DFT results

InTi2AlSb4 (#160) was studied in r2SCAN, where its density of states within about 0.2 eV of the Fermi level equals 0.337 states/eV per atom, its spin polarisation near the Fermi level equals 44.99 % and its largest spin moment on one atom equals 1.229 μB.

ZrTaTiSi6 (#3) was studied in HISS+SOC, where its density of states within about 0.2 eV of the Fermi level equals 0.219 states/eV per atom.

MoTa2VC3 (R3m) was studied in PBEsol, where its density of states within about 0.2 eV of the Fermi level equals 0.466 states/eV per atom, its shear modulus (Hill average) equals 122.3 GPa, its Young's modulus (Hill average) equals 321.9 GPa, its elastic constant C11 equals 526.5 GPa, its elastic constant C12 equals 155.9 GPa and its elastic constant C13 equals 194.6 GPa.

Within PBEsol, orthorhombic WP2 (-1% biaxial strain in the (100) plane) is found to have a density of states within about 0.2 eV of the Fermi level of 0.184 states/eV per atom, an energy relative to the unstrained cell of 4.056 meV/atom and a mean in-plane stress, positive in tension of -4.552 GPa.

Hf2NbAg (#123) was studied in rev-vdW-DF2, where its density of states within about 0.2 eV of the Fermi level equals 0.976 states/eV per atom and its mean Fermi velocity equals 3.688 10⁵ m/s.

TaNi5 (#189) (-3% uniaxial strain along [0001]) was studied in r2SCAN (remark: doubtful: the average over energy may be far from the value at the Fermi level itself, and can even change the other way), where its density of states within about 0.2 eV of the Fermi level equals 0.715 states/eV per atom.

AgPtNiZn (#119) was studied in rSCAN, where its density of states within about 0.2 eV of the Fermi level equals 0.506 states/eV per atom and its mean Fermi velocity equals 5.874 10⁵ m/s.

Within PBEsol, Ca2Rh3Mg (#166) is found to have a density of states within about 0.2 eV of the Fermi level of 0.867 states/eV per atom, a shear modulus (Hill average) of 34.44 GPa, a Young's modulus (Hill average) of 92.79 GPa, an elastic constant C11 of 166.5 GPa, an elastic constant C12 of 93.72 GPa and an elastic constant C13 of 59.11 GPa.

D022 VPd3 (I4/mmm) (+2% biaxial strain in the (001) plane) was studied in LDA (VWN), where its density of states within about 0.2 eV of the Fermi level equals 0.903 states/eV per atom, its mean Fermi velocity equals 2.688 10⁵ m/s, its spin polarisation near the Fermi level equals 14.44 % and its largest spin moment on one atom equals 0.222 μB.

TaRuIrAl (#47) was studied in HISS+SOC, where its density of states within about 0.2 eV of the Fermi level equals 0.327 states/eV per atom and its mean Fermi velocity equals 6.192 10⁵ m/s.

Within optB88-vdW, LaHfC (#59) is found to have a density of states within about 0.2 eV of the Fermi level of 0.922 states/eV per atom.

Within LDA+SOC, K2RuO2F (P-3m1) is found to have a density of states within about 0.2 eV of the Fermi level of 0.691 states/eV per atom, a largest spin moment on one atom of 0.316 μB and a largest orbital moment on one atom, in size of 0.051 μB.

Within AM05, ordered Hf0.5Zr0.5Mn2 (#216) is found to have a density of states within about 0.2 eV of the Fermi level of 1.095 states/eV per atom, a spin polarisation near the Fermi level of 36.65 % and a largest spin moment on one atom of 0.770 μB.

Within r²SCAN-L, TiTaGe (#139) is found to have a density of states within about 0.2 eV of the Fermi level of 0.546 states/eV per atom.

Within PBEsol, Pt4Ag (#87) (on the lattice of Pt4Cu) is found to have a density of states within about 0.2 eV of the Fermi level of 1.256 states/eV per atom.

Within SCAN, Hf2Ti2Al3 (P6/mmm) is found to have a density of states within about 0.2 eV of the Fermi level of 0.480 states/eV per atom.

NbTe2 (#160) was studied in LDA, where its density of states within about 0.2 eV of the Fermi level equals 0.978 states/eV per atom and its mean Fermi velocity equals 2.464 10⁵ m/s.

Hf2TiN2 (R-3m) (+1.12% shear strain between [0001] and [1-100]) was studied in r²SCAN+SOC (remark: doubtful: the average over energy may be far from the value at the Fermi level itself, and can even change the other way), where its density of states within about 0.2 eV of the Fermi level equals 0.391 states/eV per atom.

Within r2SCAN, In3SbTe2 (#71) (at 2 GPa) is found to have a density of states within about 0.2 eV of the Fermi level of 0.266 states/eV per atom.

W4Nb3 (#160) was studied in LDA, where its density of states within about 0.2 eV of the Fermi level equals 0.474 states/eV per atom.

Nb4N5 (I4/m) (+0.75% uniaxial strain along [100]) was studied in LDA, where its density of states within about 0.2 eV of the Fermi level equals 0.225 states/eV per atom.

Ti2PtNiAl2 (#187) was studied in r2SCAN, where its density of states within about 0.2 eV of the Fermi level equals 0.733 states/eV per atom, its Drude plasma energy (mean over directions) equals 4.787 eV, its Drude plasma energy (in the basal plane) equals 3.163 eV, its Drude plasma energy (along c) equals 6.982 eV, its resistivity times mean free path, ρλ (mean over directions) equals 9.391 10⁻¹⁶ Ω m² and its resistivity times mean free path, ρλ (in the basal plane) equals 19.56 10⁻¹⁶ Ω m².

TiRhPtAl (#119) (on the lattice of TiCoPtAl) was studied in HSE06, where its density of states within about 0.2 eV of the Fermi level equals 0.130 states/eV per atom.

Within AM05, Mo (Im-3m) (-1.5% uniaxial strain along [001]) is found to have a density of states within about 0.2 eV of the Fermi level of 0.622 states/eV per atom, a mean Fermi velocity of 8.022 10⁵ m/s, a Drude plasma energy (mean over directions) of 8.936 eV, a Drude plasma energy (in the basal plane) of 8.896 eV, a Drude plasma energy (along c) of 9.016 eV and a resistivity times mean free path, ρλ (mean over directions) of 5.767 10⁻¹⁶ Ω m². Experiment gives Mo (Im-3m) a product of resistivity and mean free path of 7.7 10⁻¹⁶ Ω m² (film, 295 K, by Fuchs' model, Fuchs-Sondheimer fit of resistivity against thickness). Experiment gives unstrained Mo (Im-3m) a plasma energy of 7.5 eV, a plasma energy of 5.78 eV (from infrared Drude fit, optical) and a plasma energy of 7.2 eV (295 K, Drude fit).